Compound; Space group; Case; measured; Theory; Remark; Result
ZrPbSi2Ge4; Pm; -; -; PBE; -; mean distance from the Zr site to its 4 nearest neighbours 2.720 Å
Dy8CoGa3; P63mc; -; -; PBE; -; volume 25 Å³/atom
ordered W0.75Mo0.25O3; I4mm; +1% biaxial strain in the (001) plane; -; PBEsol; -; strain normal to the (001) plane -0.803 %
ordered Cd0.5Hg0.5S0.5Te0.5; P3m1; -1% biaxial strain in the (0001) plane; -; PBEsol; -; strain normal to the (0001) plane 0.824 %
ordered Sn0.25Si0.75; P-3m1; -0.5% biaxial strain in the (10-10) plane; -; PBE0; -; calculated smallest direct gap 1.225 eV
IrCo2Pt; C2/m; +2% biaxial strain in the (001) plane; -; PBEsol; -; net magnetic moment 1.1 μB/atom
Fe2Co4InSb; R-3m; -; -; PBE; -; "lattice constant a 4.242 Å; lattice constant c 20.76 Å; density 8.991 g/cm³; mean distance to the nearest neighbour 2.569 Å; shortest distance from Fe to its first shell of neighbours 2.563 Å; longest distance from Fe to its first shell of neighbours 3.038 Å"
Ba2RuSnO6; Fm-3m; -; -; PBE; -; "density of states within about 0.2 eV of the Fermi level 0.454 states/eV per atom; spin polarisation near the Fermi level -87.35 %; largest spin moment on one atom 1.521 μB"
Rb2PdI6; Fm-3m; -1.5% uniaxial strain along [111]; unstrained Rb2PdI6 (Fm-3m): volume = 38.87 Å³/atom (diffraction); PET-OMat-S (machine-learned potential); -; volume 41 Å³/atom
ordered Hf0.5Ti0.5Ge; Pmma; +3% biaxial strain in the (001) plane; -; PBEsol; -; "longest distance from Hf to its first shell of neighbours 2.993 Å; strain normal to the (001) plane -4.341 %"
β-iron selenide; P4/nmm; -; -; LDA; "not the ground state; doubtful; without LO-TO splitting"; highest zone-center phonon frequency 358 cm-1
lithium bismuthate; R-3c; -; -; MACE-MPA-0+D3(BJ) (machine-learned potential); -; elastic constant C44 55.12 GPa
CaTi2O5; Pmmn; at 5 GPa; -; PBE+rVV10L; doubtful; mean electron effective mass 1.13 m_e
Te4Se5; P1; P1 order with 22% unlike pairs; -; PBEsol; -; "density 6.057 g/cm³; mean distance to the nearest neighbour 2.606 Å; lattice constant a 6.880 Å; lattice constant b 6.882 Å; lattice constant c 6.883 Å"
LuAuAl; F-43m; -; -; MACE-MPA-0 (machine-learned potential); -; lowest optical phonon at the zone centre (negative if imaginary) 112.5 cm⁻¹
lithium indium telluride; P3m1; +0.75% biaxial strain in the (0001) plane; -; PW91; -; volume 34 Å³/atom
CuAu-type In0.5Ga0.5P; -; -; In0.5Ga0.5P (phase not stated): band gap = 1.8 eV; GW (G₀W₀@PBE); -; calculated band gap 1.3 eV
Ge; I4/mmm; -; Ge (Fd-3m): volume = 22.64 Å³/atom (298 K, diffraction); SevenNet-0 (machine-learned potential); -; volume 25 Å³/atom
TaOs2Al; Fm-3m; -; -; PBEsol; -; formation energy -0.5 eV/atom
hexagonal molybdenum phosphide; -; -0.5% biaxial strain in the (0001) plane; "unstrained MoP (WC type, P-6m2): a = 3.223, c = 3.191 Å; unstrained MoP (hexagonal, P-6m2): density = 7.34 g/cm³ (298 K)"; PBEsol; -; "lattice constant a 3.193 Å; lattice constant c 3.182 Å; density 7.501 g/cm³; mean distance to the nearest neighbour 2.435 Å; shortest distance from Mo to its first shell of neighbours 2.435 Å; longest distance from Mo to its first shell of neighbours 2.435 Å"
CsYNi4As4; C2/m; -; -; PBE; -; density of states within about 0.2 eV of the Fermi level 0.646 states/eV per atom
PtPdFe2; P4mm; -; -; LDA; -; "density of states within about 0.2 eV of the Fermi level 0.851 states/eV per atom; mean Fermi velocity 3.356 10⁵ m/s; spin polarisation near the Fermi level -42.18 %; largest spin moment on one atom 2.839 μB"
Pt2S3Se; P3m1; -; -; optB88-vdW; -; volume 21 Å³/atom
ZrWSi4; F222; -; -; PET-MAD-S 1.6 (machine-learned potential); -; "shear modulus (Hill average) 119.2 GPa; Young's modulus (Hill average) 285.7 GPa"